First-principles data

SnPb3S3Se (Pmmm) | PET-OMAD-S (machine-learned potential) | lowest ω_opt(Γ) (< 0 if imaginary) -52.53 cm-1
HfPd (Pmma) | r2SCAN | V/N 18.2 Å³ per atom
Zr4Au (I4/mmm) | HSE06 (remark: without LO-TO splitting) | ω_max(Γ) 190 cm-1
AuCd (P4/mmm) | TM | V/N 18.3 Å³ per atom; vs experiment: AuCd (Pm-3m): volume 18.30 Å³/atom (diffraction)
Co2NiAl3 (P4/mmm) | r2SCAN | mass density 6.238 g cm⁻³ | average distance from each atom to its closest neighbor 2.452 Å | lattice parameter a 2.829 Å | lattice constant c 8.564 Å | average of the 12 shortest interatomic distances from the Ni site 2.589 Å
InGe2NbO8 (I-4m2) | PBEsol | lowest ω_opt(Γ) (< 0 if imaginary) 96.35 cm-1 | average ε∞ 4.995 | average lattice thermal conductivity at 300 K 7.856 W m⁻¹ K⁻¹ | lattice thermal conductivity κ⊥ (normal to c) at 300 K 8.242 W m⁻¹ K⁻¹ | c-axis lattice thermal conductivity at 300 K 7.086 W m⁻¹ K⁻¹ | average lattice thermal conductivity of the isotopically pure crystal at 300 K 7.900 W m⁻¹ K⁻¹
YZnCuSi2 (I-4m2) | PET-OMAD-S (machine-learned potential) | G_Hill 51.31 GPa | Young's modulus E in the Hill approximation 132.1 GPa | elastic modulus C11 179.9 GPa | elastic modulus C12 50.09 GPa | elastic modulus C13 73.74 GPa | elastic modulus C33 176.0 GPa
Al4BAs3Sb2 (R3m) | PBEsol | V/N 23.5 Å³ per atom
TiAl3-type TaPt3 | r2SCAN | V/N 15.6 Å³ per atom; vs experiment: TaPt3 (Pmmn): volume 15.39 Å³/atom (diffraction)
Mg2LuZn4 (I4/mmm) | r2SCAN+rVV10+SOC | density of states N(E) averaged over approximately EF ± 0.2 eV 0.302 states/eV per atom
MgHgO2 (R-3m) | PET-OMAD-S+D3(BJ) (machine-learned potential) | elastic modulus C11 162.0 GPa | elastic modulus C12 58.26 GPa | elastic modulus C13 59.60 GPa | elastic modulus C33 433.4 GPa | elastic modulus C44 -3.36 GPa
Sn4PbGeSi2 (Cm) | HSE06 | V/N 29.8 Å³ per atom
SrCuBiF (P4/nmm) | HSEsol | V/N 21.1 Å³ per atom
Sr6As3ICl2 (C2/m) | PBEsol | hole conductivity effective mass (directional harmonic mean) 0.567 m_0 | G_Hill 17.92 GPa | Young's modulus E in the Hill approximation 44.82 GPa | ω_max(Γ) of the simulation cell 180.1 cm-1 | energy of mixing ΔE_mix (reference states: Sr2AsCl and Sr2AsI, both in space group R-3m) 14.58 meV/atom | Voigt-Reuss-Hill Poisson ratio ν_VRH 0.251
Sc2Co5NiB4 (Cmmm) | PBEsol | V/N 10.0 Å³ per atom
KMgPCl6 (P312) | HSE06 | calculated band gap Eg 4.08 eV
Cr2MoFe (Fm-3m) | r2SCAN (remark: not the ground state; doubtful) | density of states N(E) averaged over approximately EF ± 0.2 eV 0.718 states/eV per atom | Fermi-surface average of vF 2.451 10⁵ m/s | spin polarisation in the vicinity of the Fermi level 44.65 % | largest local spin magnetic moment μ_spin 3.066 μB
ZrTaAlC (P6_3mc) | HSE06 | density of states N(E) averaged over approximately EF ± 0.2 eV 0.263 states/eV per atom
Cs2MgPbSe2S2 (C2) | PBEsol | calculated band gap Eg 1.27 eV
ScMn2Si2 (I4/mmm) | PBEsol+DMFT | max. long-lived d moment (PM state) 1.713 μB | largest instantaneous d-electron local moment 2.467 μB
Ba2YO4 (I4/mmm) | HSEsol | V/N 17.8 Å³ per atom
MgPtPdGa (Pmmm) | PBEsol | B0 153 GPa
CaTiPt2Ga (I-4m2) | r2SCAN | mass density 9.514 g cm⁻³ | average distance from each atom to its closest neighbor 2.689 Å | lattice parameter a 4.066 Å | lattice constant c 11.57 Å | average of the 4 shortest interatomic distances from the Ga site 2.570 Å
KCsLi2S2 (P4mm) | r2SCAN | V/N 24.5 Å³ per atom